{"formula": "Be2ZnCdTe4 (beryllium zinc cadmium telluride)", "sg": "Pc", "xc": "PBEsol", "remark": "without LO-TO splitting", "ω_max(Γ) [1/cm]": 467}
{"formula": "In3Ga2As5 (indium gallium arsenide)", "sg": "R3m", "case": "(0001) in-plane biaxial strain of +1.5%", "xc": "r2SCAN", "lowest Γ-point phonon frequency excluding acoustic modes (imaginary reported as negative) [1/cm]": 35.10}
{"formula": "Zn3CdO2S2", "sg": "C2", "case": "(001) in-plane biaxial strain of +1%", "xc": "HSE06", "calculated Eg (direct) [eV]": 2.100, "strain energy [meV/atom]": 1.188, "average in-plane normal stress (+ tensile, − compressive) [GPa]": 1.145}
{"formula": "Be2Zn3CdSe2Te4", "sg": "C2", "case": "-1% [100] uniaxial strain", "xc": "r2SCAN", "remark": "without LO-TO splitting", "ω_max(Γ) [1/cm]": 460}
{"formula": "Mg2CdS3 (magnesium cadmium sulfide)", "sg": "Cc", "case": "constrained to the Mg2ZnS3 lattice", "xc": "PBEsol", "lowest Γ-point phonon frequency excluding acoustic modes (imaginary reported as negative) [1/cm]": 38.49, "average ε∞": 4.740, "direction-averaged n(0)": 2.177}
{"formula": "NaAg3Sr2S4 (sodium silver strontium sulfide)", "sg": "Cm", "xc": "r2SCAN", "average ε∞": 5.522, "direction-averaged n(0)": 2.350}
{"formula": "dilithium oxide", "sg": "P42/mnm", "case": "-0.75% [100] uniaxial strain", "xc": "PET-MAD-S 1.6 (machine-learned potential)", "atomic volume [Å³/atom]": 9.3, "measured": "unstrained Li2O (Fm-3m): volume = 8.19 Å³/atom (diffraction)"}
{"formula": "CaSrSTe", "sg": "R3m", "xc": "PBEsol", "remark": "without LO-TO splitting", "ω_max(Γ) [1/cm]": 218}